Computed values

compound; symmetry; case; method; remark; result; measured
Sr₂TiMnO₆; P4/mmm; -; WC; "not the ground state; doubtful: the gap is so narrow that the bands may be crossed or inverted"; calculated bandgap energy 0.1 eV; -
ordered Ge₀.₅Si₀.₅O₂; P2₁; (0 0 1) surface, d_slab = 7.0 Å; RPBE; doubtful: it includes the strain energy of another functional's geometry; surface energy σ 1.3 J/m²; -
ordered Rb₀.₂₅Na₀.₇₅F; Pm-3m; -; PBEsol; -; "isotropic shear modulus μ (Hill approximation) 21.75 GPa; VRH-averaged elastic modulus E 55.05 GPa; highest zone-center phonon frequency of the computed cell 352.9 cm⁻¹; Poisson's ratio (Voigt–Reuss–Hill average) 0.265; longitudinal sound velocity vl (polycrystalline) 4.762 km/s; shear sound speed (polycrystalline) 2.692 km/s"; -
lanthanum aluminate; I4/mcm; -; SevenNet-l3i5 (machine-learned potential); -; formation energy -3.3 eV per atom; La2Al2O6 (R-3c): formation enthalpy = -3588 kJ/mol (298 K)
Ga₂NP; P3m1; neutral Oᵢ center, 36-atom supercell at -4.5% (0001) epitaxial strain; PBE; -; maximum host-atom displacement Δr_max 0.567 Å; -
GdLi; Pm-3m; -; PW91; doubtful; "density of electronic states g(E) within roughly 0.2 eV on either side of the Fermi level 1.050 states/eV per atom; spin polarization near EF -3.50 %"; -
6H-cadmium iodide; P-3m1; -; HSE06; -; calculated min. direct gap 3.283 eV; CdI2 (P63mc): smallest direct gap = 3.8 eV (at an unstated temperature, by optical reflectivity, on a single crystal)
ordered In₀.₈Al₀.₂Sb; Cm; Ge(In) center (site 1 of 4), 1-in-12 replacement; r²SCAN+rVV10; doubtful: it includes the strain energy of another functional's geometry; substitutional energy 1.2 eV; -
InGaBAs₃; P3m1; (11-20) surface, d_slab = 3.9 Å; PET-OMAD-S (machine-learned potential); -; surface energy σ 0.3 J/m²; -
In2Ga4PSb5; Pm; Hg substituting for In (next to 4 Sb), 1 in 4; PBE; -; "unit-cell edge length a 7.626 Å; b-axis lattice constant 4.367 Å; length of lattice vector c 10.91 Å; ⟨d⟩ from the doped site to its 4 NNs 2.776 Å; relative change in mean atomic volume -0.616 %"; -
InAlO3; P63/mmc; (10-10) surface, 5.6 Å film; PBE0@PBE; -; calculated bandgap energy 3.9 eV; -
ordered Mg₀.₅Hg₀.₅I₂; P2₁/m; 2D slab, 1L; HSE06@PBE; -; E_vac − E_CBM 3.9 eV; -
ordered Hf₀.₅Ti₀.₅O₂; Pmmm; -; HSE03; -; calculated bandgap energy 3.1 eV; Hf0.5Ti0.5O2 (orthorhombic, Pbcn): optical gap = 3.42 eV (film, as deposited, indirect allowed transition, XPS Hf:Ti 0.48:0.52, optical absorption)
ordered InAs₀.₈Sb₀.₂; I-4m2; (1 0 0) surface, d_slab = 4.4 Å; PBEsol; -; surface energy σ 0.4 J/m²; -
Cs2SeBr6; Fm-3m; (111) surface, 18.5 Å film; PET-MAD-S 1.6 (machine-learned potential); -; surface energy σ 0.1 J/m²; -
NiCuSi; F-43m; neutral Cu(Ni) center, 24-atom host supercell, chemical potentials taken from the elemental phases; vdW-DF; doubtful: it includes the strain energy of another functional's geometry; formation energy 0.8 eV; -
Ni3Sn2Sb2; C2/m; -; PBE; -; "unit-cell edge length a 12.30 Å; b-axis lattice constant 4.079 Å; length of lattice vector c 5.394 Å; D_calc 8.362 g/cc; average distance from each atom to its closest neighbor 2.615 Å; lattice angle β of the conventional cell 105.3 deg"; -
MgAl2; P-3m1; (11-20) surface, 7.4 Å film; LDA; -; work function Φ 3.8 eV; -
ordered Mg₀.₇₅Zn₀.₂₅O; C2/m; (0 1 0) surface, d_slab = 4.5 Å; PBEsol+D3(BJ); -; VBM depth below vacuum 4.0 eV; -
beta-Si3N4; P63/m; Al substituting for Si, 16.7% Al; RPBE; doubtful: the moment doesn't fit the electron count, so bands are partly filled on this k-mesh; "calculated largest Eg near the Fermi energy 4.191 eV; calculated energy separation between the highest filled and lowest empty states 0.000 eV"; undoped Si3N4 (amorphous): band gap = 5.0 eV (298 K)
anti-rutile dititanium nitride; -; (0 0 1) surface, d_slab = 4.5 Å; MACE-MPA-0 (machine-learned potential); -; surface energy σ 2.6 J/m²; -
CdSnSb₂; R3m; (11-20) surface, d_slab = 9.4 Å; MACE-MPA-0 (machine-learned potential); -; surface energy σ 0.3 J/m²; -
Co3Al4; Cm; (010) surface, 5.4 Å film; EAM (force field); -; surface energy σ 1.5 J/m²; -
TiNiSi₂; Pmn2₁; (1 0 0) surface, d_slab = 3.8 Å; revPBE; -; density of electronic states g(E) within roughly 0.2 eV on either side of the Fermi level 0.629 states/eV per atom; -
manganese phosphide; -; (100)-oriented film, ~8 Å thick; LDA; -; work function Φ 5.2 eV; -
FeCoPd; I4mm; (1 0 0) surface, d_slab = 7.2 Å; PBE; -; work function Φ 4.2 eV; -
InBSb₂; P-4m2; Zn(In) center, x_Zn = 25%; WC; -; density of electronic states g(E) within roughly 0.4 eV on either side of the Fermi level 0.222 states/eV per atom; -
InGaAlBSb4; Cm; (010) surface, 4.3 Å film; r2SCAN; doubtful: it includes the strain energy of another functional's geometry; surface energy σ 0.3 J/m²; -
ordered Zn₀.₇₅Cd₀.₂₅Te₀.₅Se₀.₅; Fmm2; -; PET-MAD-S 1.6 (machine-learned potential); -; formation energy -0.7 eV per atom; -
B2NP; P3m1; (11-20) surface, 8.6 Å film; revPBE; -; calculated bandgap energy 0.8 eV; -
CoFe; Cmmm; (1 0 0) surface, d_slab = 4.2 Å; PBEsol; -; "average distance from each atom to its closest neighbor 2.373 Å; geometric slab thickness excluding atomic radii 2.695 Å; minimum distance between any two atoms 2.361 Å"; -
Mg₃Al₂O₆; R3m; Sb(Mg) center (site 2 of 3), 1-in-12 replacement; PBE0; -; "calculated largest Eg near the Fermi energy 1.959 eV; calculated energy separation between the highest filled and lowest empty states 1.214 eV; net spin magnetisation per cell 1 μ_B; max. atomic spin moment ms 0.237 μ_B"; -